First-principles data

Al₂BiLaO₆ (space group R32, #155) ((0001) biaxial strain, ε = +0.75%) was studied in PBE, where its V/N equals 11.2 Å^3/atom. Within PBE, ordered Al₀.₇₅In₀.₂₅N (space group P4̄3m, #215) (1.5 GPa) is found to have a V/N of 11.7 Å^3/atom. Within SevenNet-l3i5 (machine-learned potential), Ni₄YLuSi₄ (space group C2/m, #12) ((001) biaxial strain, ε = -0.75%) is found to have a V/N of 14.6 Å^3/atom. CsYO2 (space group P63/mmc) was studied in PBEsol, where its V/N equals 18.0 Å^3/atom. Within GFN1-xTB (tight binding), Ga5As4Sb (space group Cm) is found to have a V/N of 25.0 Å^3/atom. Within r2SCAN, rhombohedral AlBiO₃ is found to have a V/N of 11.1 Å^3/atom. zirconium(IV) bromide (space group P2/c, #13) was studied in PBE+D3(BJ), where its V/N equals 32.3 Å^3/atom. VCaPbO₄ (space group I4mm, #107) was studied in PBE, where its V/N equals 13.1 Å^3/atom. Within rigid-ion Morse (force field), Mg2Zn3O5 (space group R3m) (-3% uniaxial strain along [0001]) is found to have a V/N of 11.7 Å^3/atom. Within PBEsol, Al₄NiPt₃ (space group R3, #146) ((0001) biaxial strain, ε = -2.4%) is found to have a V/N of 13.6 Å^3/atom. Within SevenNet-0 (machine-learned potential), Hf₅CN₄ (space group R3̄m, #166) ((0001) biaxial strain, ε = +1.5%) is found to have a V/N of 12.0 Å^3/atom. tantalum(V) oxide (space group Cmmm, #65) ((001) biaxial strain, ε = -2.4%) was studied in LDA, where its V/N equals 12.8 Å^3/atom. Measurements on unstrained Ta2O5 (Pmmm) find a volume of 12.73 Å³/atom (diffraction). SbNbTe₄ (space group P6̄m2, #187) (uniaxially strained by -1.2% along [11̄00]) was studied in LDA, where its V/N equals 27.0 Å^3/atom. Within rev-vdW-DF2, Ge₂Ga₂Se₅ (space group P3̄m1, #164) is found to have a V/N of 22.2 Å^3/atom. Within PBEsol+U, γ-copper monobromide is found to have a V/N of 21.9 Å^3/atom. Experiment gives it a volume of 23.09 Å³/atom (diffraction). NiRuSi₂ (space group P2₁, #4) was studied in PBEsol, where its V/N equals 12.0 Å^3/atom. Within PBE+D3(BJ), AlBNP (space group P6̄m2, #187) (uniaxially strained by +2% along [112̄0]) is found to have a V/N of 14.2 Å^3/atom. FeCoPdCu (space group Pmmm) (-3% biaxial strain in the (001) plane) was studied in EAM (force field), where its V/N equals 12.3 Å^3/atom. Within optB88-vdW, ordered CdS₀.₅Te₀.₅ (space group R3m, #160) is found to have a V/N of 30.6 Å^3/atom. Rb2CuSbCl6 (space group P-3m1) (at 4.5 GPa) was studied in PBEsol, where its V/N equals 23.2 Å^3/atom. Within PET-OMat-S (machine-learned potential), VW₃Ta₂C₆ (space group Cm, #8) is found to have a V/N of 10.7 Å^3/atom. Within SevenNet-0 (machine-learned potential), Y₂SrSi₂ (space group P4mm, #99) (remark: doubtful: it relaxed to a cell whose proportions differ from the given one's by over 8%) is found to have a V/N of 36.1 Å^3/atom. yttrium monoaluminate (space group Pnma, #62) was studied in PBE, where its V/N equals 10.4 Å^3/atom. As measured, YAlO3 (P63/mmc) has a volume of 12.34 Å³/atom (diffraction). strontium selenogallate (space group Cccm, #66) was studied in MACE-MPA-0 (machine-learned potential), where its V/N equals 27.9 Å^3/atom.